DFT results

WAlN2 (11-20) (P3m1, #156), 7.5 Å film / PBE / electron work function: 3.59 eV
SrCu2Sb2 (100) (P4/nmm, #129), 4.6 Å film / vdW-DF / electron work function: 3.97 eV
orthorhombic NiGe (Pnma), (001) surface, 11.5 Å film / PBEsol / electron work function: 4.45 eV
TaNbN (100) (P4/nmm, #129), 4.7 Å film / PBEsol / electron work function: 3.88 eV
nickel monoaluminide (NiAl), film, in (110) orientation,, about 12 Å thick, with Sn for the outermost Al / vdW-DF / electron work function: 4.02 eV
FePt, (110) film, about 8 Å thick, with Mn for the outermost Fe / vdW-DF-cx / electron work function: 4.64 eV
B2 TiZn (110), 8.8 Å film / PBE / electron work function: 3.90 eV
TaS2 (R-3m), sheet, 1 layer / rev-vdW-DF2 / electron work function: 5.17 eV; vs expt.: TaS2 (P63/mmc): work function 5.6 eV
CuAl7 (010) (Cmmm, #65), 11.5 Å film / PBE / electron work function: 4.13 eV
ZrTi2N2O (110) (I4mm, #107), 8.7 Å film / PBEsol / electron work function: 2.41 eV
RuIrSi4 (11-20) (R-3m, #166), 7.6 Å film / PBEsol / electron work function: 4.89 eV
PdNiAl3 (11-20) (P3m1, #156), 6.1 Å film / PBE / electron work function: 4.38 eV
CoPtGeSi (010) (Pmc2_1, #26), 6.0 Å film / PBEsol / electron work function: 4.68 eV
Pb5S4Se (Immm), (100) surface, 6.4 Å film / AM05 / electron work function: 4.21 eV
FeNiGe2 (010) (Pmn2_1, #31), 16.4 Å film / PBEsol (remark: doubtful) / electron work function: 4.85 eV
TaNbN2 (Imm2), (100) surface, 4.4 Å film / PBEsol / electron work function: 4.05 eV
ScSbSe2Te (R3m), sheet, 2 layers / PBE+D3(BJ) (remark: doubtful) / electron work function: 5.54 eV
Sc4AlN5 (100) (C2/m, #12), 4.5 Å film / r2SCAN / electron work function: 3.55 eV
TaSi (0001) (P6_3/mmc, #194), 14.8 Å film / r2SCAN / electron work function: 4.84 eV
hcp Ni (P63/mmc), (10-10) surface, 12.7 Å film / PBEsol / electron work function: 5.10 eV; vs expt.: Ni (phase not stated): work function 5.15 eV (thermionic)
tellurium (Te) (Cmmm, #65), (100) face, 4.5 Å film / PBEsol / electron work function: 4.35 eV; vs expt.: Te (P3121): work function 4.73 eV (thermal work function)
W2HfMoS4Se4 (Pm, #6), atomically thin sheet, 2 layers / r2SCAN+rVV10 (remark: doubtful) / electron work function: 5.81 eV
WC-type tantalum(IV) carbide (11-20), 6.0 Å film / PBE / electron work function: 4.00 eV; vs expt.: TaC (Fm-3m): work function 3.8 eV
PtCu3 (Pm-3m), (111) surface, 8.6 Å film / PBEsol / electron work function: 5.09 eV
RuRh (C2/m), (001) surface, 16.5 Å film / r2SCAN / electron work function: 5.00 eV
3R-MoSSe, atomically thin sheet, 4 layers / LDA (remark: doubtful) / electron work function: 5.76 eV
WMoTe4, atomically thin sheet / optB88-vdW / electron work function: 4.74 eV
TiW3 (100) (C2/m, #12), 4.5 Å film / LDA / electron work function: 4.56 eV
gallium bismide (GaBi), film, in (110) orientation,, about 11 Å thick, with P for the outermost Bi / PBE+D3(BJ) / electron work function: 4.63 eV
AlCu, (100) film, about 11 Å thick, with Ti for the outermost Al / LDA (remark: doubtful) / electron work function: 4.24 eV
Hf2NiCu (010) (Amm2, #38), 6.4 Å film / optB88-vdW / electron work function: 3.77 eV
KIn4 (100) (I4/mmm, #139), 7.4 Å film / r2SCAN+D3(BJ) / electron work function: 3.62 eV